{"formula": "B3N2P", "sg": "#119", "xc": "PET-OMAD-S (machine-learned potential)", "B0 [GPa]": 260}
{"formula": "CdHgSeTe", "sg": "#160", "xc": "GGA-PBEsol", "B0 [GPa]": 46}
{"formula": "GaBP2", "sg": "P-4m2", "xc": "GGA-PBEsol", "B0 [GPa]": 118}
{"formula": "LiPN2", "sg": "I-42d", "xc": "GGA-PBEsol", "B0 [GPa]": 138}
{"formula": "SnGeSi4", "sg": "I-4m2", "xc": "GGA-PBEsol", "B0 [GPa]": 77}
{"formula": "copper dialuminide (CuAl2)", "sg": "#63", "xc": "PET-OMAD-S (machine-learned potential)", "B0 [GPa]": 97, "observed": "CuAl2 (I4/mcm): bulk modulus = 117 GPa (powder, equation of state fit)"}
{"formula": "zinc telluride (ZnTe)", "sg": "#216", "xc": "PET-OMAD-S (machine-learned potential)", "B0 [GPa]": 49, "observed": "bulk modulus = 51 GPa"}
{"formula": "InAlN2", "sg": "#156", "xc": "GGA-PBEsol", "B0 [GPa]": 162}